Calculated properties

crystal; space group; system; functional; net magnetization [μB/atom]; measured
EuO; Fm-3m; -; HSE06; 3.5; saturation moment per atom 3.5 μB (cubic)
L12-ordered PdFe₃; -; (111)-oriented surface, 6.4 Å film; PBEsol; 2.2; -
Ta-Mo-Co compound Ta₂MoCo; Fm-3m, cubic; -; PBEsol; 0.2; -
HfVO4; Cmmm; -; PBE; 0.2; -
MnB (manganese monoboride); -; film, in (001) orientation,, about 8 Å thick; revPBE; 0.8; -
VO₂ (vanadium dioxide); -; film, in (100) orientation,, about 9 Å thick; AM05; 0.3; -
NiFe; -; (110) film, about 9 Å thick ({100} on the underlying cubic axes), with Ru for the outermost Fe; PBE; 1.5; -
MnFePdPt5; Amm2; -; PBE; 1.1; -
monoclinic tricobalt tetraselenide; -; -; rSCAN; 0.2; -
tetragonal SRO; I4/mcm, tetragonal; -; PBE; 0.4; SrRuO3 (orthorhombic perovskite, Pnma): saturation moment per atom 0.32 μB (single crystal, magnetization)
H₄MnO₂BrCl; Cm, monoclinic; -; HSE06; 0.6; -
MgCuO3; R-3; (0001) surface, 18.2 Å film; r2SCAN+D3(BJ); 0.2; -
CoNiAl2; P4/mmm; (110) surface, 6.1 Å film; PBE; 0.1; -
Co (cobalt); Fm-3m, cubic; (110)-oriented surface, 3.7 Å film; PBEsol; 1.8; -
FeCoNi; I4mm; (100) surface, 3.7 Å film; BLYP; 1.7; -
CrSb (chromium antimonide); -; film, in (10-10) orientation,, about 10 Å thick; PBE; 1.5; -